crystal	symmetry	system	functional	remark	result	experiment
Cl₈K₆Mn	Fm-3m, cubic	-	PBE+U	-	largest atomic spin magnetic moment 4.662 Bohr magnetons	-
L12 CuNi₃	-	-	LDA (VWN)	-	largest atomic spin magnetic moment 0.446 Bohr magnetons	-
Mn4NiP	Pccm	-	PBE	-	largest atomic spin magnetic moment 2.430 Bohr magnetons	-
Ti3Co3Ge2Si	P-62m	-1% biaxial strain in the (0001) plane	LDA	-	largest atomic spin magnetic moment 0.000 Bohr magnetons	-
Cl₄MnNa₂	Pbam, orthorhombic	-	r2SCAN	-	largest atomic spin magnetic moment 4.444 Bohr magnetons	-
NiO₁₆P₄V₃	Pm, monoclinic	-	PBE+U	-	largest atomic spin magnetic moment 1.900 Bohr magnetons	-
Co₂O₅Ti	Cmcm, orthorhombic	-	PBE+U	-	largest atomic spin magnetic moment 0.000 Bohr magnetons	-
Li₂NiO₈W₂	P-1, triclinic	+2% biaxial strain in (010), no Poisson relaxation	PBE	-	largest atomic spin magnetic moment 1.584 Bohr magnetons; strain-induced change in total energy 6.098 meV atom⁻¹; average in-plane stress (tensile positive) 4.891 GPa	Li2NiO8W2 (P-1): ordered moment 1.8 μB (for Ni, at 1.5 K, by neutron diffraction, on a powder)
BaSrMn2O6	P63/mmc	+3% biaxial strain in the (0001) plane	HSEsol	not the ground state	largest atomic spin magnetic moment 2.964 Bohr magnetons	-
Ca3Co8Sb4	Fm-3m	-	PBE	-	largest atomic spin magnetic moment 1.110 Bohr magnetons	-
BrCrO	-	isolated sheet	HSE06	-	largest atomic spin magnetic moment 2.467 Bohr magnetons	-
FeO₃Sb	R3c, rhombohedral	-	r2SCAN	-	largest atomic spin magnetic moment 3.930 Bohr magnetons	-
Ca3Mn2O7	Cmc21	-	LDA	-	largest atomic spin magnetic moment 2.804 Bohr magnetons	-
B₆Cr₈Mn₁₅	Fm-3m, cubic	-	PBE	-	largest atomic spin magnetic moment 2.500 Bohr magnetons	-
F₆FeNaV	P321, trigonal	-	PBE+U	-	largest atomic spin magnetic moment 3.790 Bohr magnetons	-
AgBaCrF₆	P-31c, trigonal	-	PBE+U	-	largest atomic spin magnetic moment 2.920 Bohr magnetons	-
AlCa₂CoO₅	Ima2, orthorhombic	-	PBE+U	-	largest atomic spin magnetic moment 2.950 Bohr magnetons	-
CrHgNa₄O₅	Cmcm, orthorhombic	-	PBE+U	-	largest atomic spin magnetic moment 2.090 Bohr magnetons	-
Al₂Co₂La₅Sn	Cmcm, orthorhombic	-	PBE	-	largest atomic spin magnetic moment 0.000 Bohr magnetons	-
cubic perovskite F₃FeK	-	-	PBE	not the ground state	largest atomic spin magnetic moment 3.562 Bohr magnetons	ordered moment 4.4 μB (perovskite, for Fe, neutron diffraction)
Pt2HgV2O8	Fddd	-	r2SCAN	-	largest atomic spin magnetic moment 0.000 Bohr magnetons	-
O₇RbScV₂	P2/c, monoclinic	-	PBE+U	-	largest atomic spin magnetic moment 0.000 Bohr magnetons	-
ilmenite-type MnO₃Sn	R-3, rhombohedral	at a pressure of 7.5 GPa	PBEsol+U	-	largest atomic spin magnetic moment 4.573 Bohr magnetons	-
Co₄Hf₃Pb₄	Immm, orthorhombic	-	PBE	-	largest atomic spin magnetic moment 0.000 Bohr magnetons	-
Co₄Ge₇Nb₄	I4/mmm, tetragonal	-	PBE	-	largest atomic spin magnetic moment 0.000 Bohr magnetons	-
MnCoAl12	Amm2	-	PBE	-	largest atomic spin magnetic moment 0.000 Bohr magnetons	-
LiCu2F5	Cmcm	-	HSE06	-	largest atomic spin magnetic moment 0.834 Bohr magnetons	-
NaV2O5	Pmmn	-	LAK	-	largest atomic spin magnetic moment 0.587 Bohr magnetons	-
BrClV	Cm, monoclinic	+1% [100] uniaxial strain, lateral dimensions fixed	PBE+D3(BJ)	-	largest atomic spin magnetic moment 2.338 Bohr magnetons; strain-induced change in total energy 0.405 meV atom⁻¹; uniaxial normal stress (compression negative) 0.577 GPa	-
cubic perovskite AlNdO₃	-	-	r2SCAN+rVV10	-	largest atomic spin magnetic moment 2.718 Bohr magnetons	-
Ca3FeNiO6	R-3c	-	PBE+U	-	largest atomic spin magnetic moment 4.230 Bohr magnetons	-
MnO₄Se	Cmcm, orthorhombic	ferromagnetic order	HSE06	-	largest atomic spin magnetic moment 4.596 Bohr magnetons	MnO4Se (α, NiSO4 type, Cmcm): ordered moment 4.76 μB (for Mn, 5 K, neutron diffraction)